First-principles data

Formula, Space group, System, Method, Remark, Result, lab value
BiYO3, P3m1, 1 + 1 superlattice, HSE06 hybrid DFT, -, volume 14.5 Å³/atom, -
LaYRh2In4, C2/m, 2 + 2 superlattice, DFT (PBEsol), -, calculated band gap 0.00 eV, -
AgCuTh2AsPO2, Pm, 2 + 2 superlattice, r2SCAN meta-GGA, -, volume 17.1 Å³/atom, -
Ni4InSb, F-43m, -, vdW-DF-cx, -, volume 14.0 Å³/atom, -
SnY2Ge, C2/m, 4 + 4 superlattice, DFT (PBEsol), -, density of states within about 0.4 eV of the Fermi level 0.532 states/eV per atom, -
Bi2LuYO8, C2, 1 + 1 superlattice, HSE06 hybrid DFT, -, hole mass (harmonic mean over directions) 3.607 m_e, -
ZrMnGaC, P-6m2, -, MS1, doubtful: it includes the strain energy of another functional's geometry, formation energy -0.34 eV/atom, -
Cd2Zn2Ca2Ba, R-3m, -, DFT (PBEsol), -, density of states within about 0.4 eV of the Fermi level 0.778 states/eV per atom, -
AlWNbTa, P4mm, 1 + 1 superlattice, HSE06 hybrid DFT, doubtful: it includes the strain energy of another functional's geometry, formation energy -0.18 eV/atom, -
Dy2VAsO8, I-4m2, 1 + 1 superlattice, r2SCAN meta-GGA, -, formation energy -2.89 eV/atom, -
A15 triniobium tin, -, -, HSEsol, -, density of states within about 0.4 eV of the Fermi level 0.959 states/eV per atom, -
Heusler NbCo2Al, Fm-3m, -, RPA@PBEsol, doubtful: it includes the strain energy of another functional's geometry, formation energy -0.37 eV/atom, -
Al2PtPdY4, Pmm2, 1 + 1 superlattice, r2SCAN meta-GGA, -, formation energy -0.80 eV/atom, -
tetragonal dimolybdenum boride, I4/mcm, -, PET-OMAD-S (machine-learned potential), -, volume 11.9 Å³/atom, volume = 12.15 Å³/atom (diffraction)
Sr4CaCdN2Bi2, P4/mmm, 2 + 2 superlattice, r2SCAN meta-GGA, -, density 5.998 g/cm³; mean distance to the nearest neighbour 2.692 Å; lattice constant a 5.289 Å; lattice constant c 18.79 Å; mean distance from Ca to its 2 nearest neighbours 2.424 Å; mean distance from Cd to its 2 nearest neighbours 2.272 Å, -
Pt4Ta2Zr2SiGe3, Pm, 1 + 1 superlattice, r2SCAN meta-GGA, -, mean distance from Zr to its 15 nearest neighbours 3.048 Å; mean distance from Ta to its 15 nearest neighbours 3.048 Å, -
AuAgV, Cm, 1 + 1 superlattice, r2SCAN meta-GGA, -, formation energy 0.16 eV/atom, -
CoSe, -, "sheet, two layers, parallel, Se over Se", HSE06 hybrid DFT, -, calculated band gap 0.00 eV, -
GaAlTa6, Amm2, 1 + 1 superlattice, DFT (PBEsol), -, density of states within about 0.4 eV of the Fermi level 0.594 states/eV per atom, -
NaCuMnTeSe, P3m1, 3 + 3 superlattice, vdW-DF-C09, doubtful: it includes the strain energy of another functional's geometry, formation energy -0.29 eV/atom, -
MoCrP2, P-3m1, 3 + 3 superlattice, r2SCAN-L, -, density of states within about 0.4 eV of the Fermi level 0.580 states/eV per atom, -
D019 SnTi3, -, -, DFT (PBEsol), -, density of states within about 0.4 eV of the Fermi level 1.208 states/eV per atom, -
IrCoTa, Pmma, 2 + 2 superlattice, DFT (PBEsol), -, volume 13.8 Å³/atom, -
AlB2-type magnesium diboride, -, -, HSE06 hybrid DFT, -, density of states within about 0.4 eV of the Fermi level 0.190 states/eV per atom, -